Simulation summary

* Mo5Mn6Si8(001) surface [Pnma, no. 62]: r²SCAN surface energy σ 2.09 J m-2
* Na3AgSn2O6 [C2/m, no. 12]: HSE calculated bandgap energy 2.40 eV
* Ti2GaGe3(113) surface [Amm2, no. 38]: r²SCAN (remark: on the first side of (113), next to Ga, Ge and Ti) r2SCAN energy of N2 fragments coadsorbed on neighboring sites -1.13 eV
* niobium [Im-3m, no. 229], ISPIN = 1: r²SCAN mean atomic volume 18.0 A^3/atom; vs measured: Nb (Im-3m): volume 18.07 Å³/atom (diffraction)
* ScTi4N5(010) surface [Immm, no. 71]: r²SCAN (remark: on (010), N next to Ti, H to N) r2SCAN energy of NH3 fragments coadsorbed on neighboring sites -0.03 eV
* Zr3TaFe8 [P3m1, no. 156]: r²SCAN theoretical density 8.53 g cm⁻³, formation energy with respect to competing phases 17 meV/atom, cohesive energy per atom 5.35 eV atom⁻¹, Fermi-level density of states 0.59 per eV per atom
* Ni5S8 [F-43m]: GGA-PBEsol net magnetization 0.00 Bohr magnetons per atom
* MnTi2O6 [P42/mnm, no. 136]: r2SCAN+U formation energy per atom -2.80 eV atom⁻¹
* Ba2MnZn2As2O2 [I4/mmm, no. 139]: r²SCAN formation energy E_f of the most favorable swap defect between two different elements 0.53 eV
* Zn3Te2Se [Cc, no. 9]: r2SCAN+rVV10 mean atomic volume 26.2 A^3/atom
* stibnite-type BiSbSe3: r2SCAN+rVV10 modulus of elasticity in shear 12 GPa, modulus of elasticity in tension 32 GPa
* Fe2Si [P-3m1], (10-10) surface: r²SCAN work function φ 4.54 eV
* BiTi2O6 [P-31m, no. 162]: r²SCAN mean atomic volume 11.9 A^3/atom
* DyAsO4 [I41/amd]: HSE (remark: 4f levels left out) calculated minimum direct band gap 6.05 eV, bandgap calculated with spin–orbit coupling (SOC) 6.05 eV
* CuAuIn2Te2Se2 [C2, no. 5]: r2SCAN+rVV10 net magnetization 0.00 Bohr magnetons per atom
* Mo32Si16S [I-42m, no. 121], ISPIN = 1: r²SCAN theoretical density 8.29 g cm⁻³, cohesive energy per atom 5.51 eV atom⁻¹, Fermi-level density of states 0.671 per eV per atom